When cadmium on the strontium site in Sr2SnO4 [P42/ncm] (1-in-8 replacement) is calculated with DSH, the calculated widest gap near the Fermi level is 5.245 eV and the calculated gap between filled and empty levels is 5.245 eV. Experimentally, undoped Sr2SnO4 (Cmce) has an optical gap of 4.6 eV (roughly, at an unstated temperature, by optical absorption). When a neutral vacant strontium site in SrPdZnGa [R3m] (32 atoms per supercell, pure elements as reference) is calculated with DFT (r2SCAN), the defect formation energy is 2.68 eV. When Pb [I41/amd] is calculated with DFT (PBEsol), the volume is 31.2 Å³ per atom. In the lab, Pb (Fm-3m) shows a volume of 30.33 Å³/atom (diffraction). We ran rVV10 on a 2D sheet of ordered Hf0.5Ti0.5PtSe4 [C2] (2-layer slab) and found that its cleavage energy is 0.42 J/m². When MgHf2Ni2 [P4/mbm] is calculated with DFT (PBEsol), the density of states within about 0.2 eV of the Fermi level is 0.697 states/eV per atom, the shear modulus (Hill average) is 54.05 GPa, the Young's modulus (Hill average) is 142.2 GPa, the elastic constant C11 is 177.4 GPa, the elastic constant C12 is 107.3 GPa and the elastic constant C13 is 96.77 GPa. We ran r2SCAN-L on Mg3Sc3CuGe2 [P31m] and found that its density of states within about 0.4 eV of the Fermi level is 0.461 states/eV per atom. When a neutral molybdenum antisite on the platinum site (site 3 of 5) in MoFePt14 [P4/mmm] (cell size N_atoms = 32) is calculated with DFT (PBEsol) (remark: doubtful), the net spin moment of the cell is 8.73 μB. When Ti2CO (110) [I41/amd] (t_film = 9.0 Å) is calculated with vdW-DF2, the work function is 3.14 eV.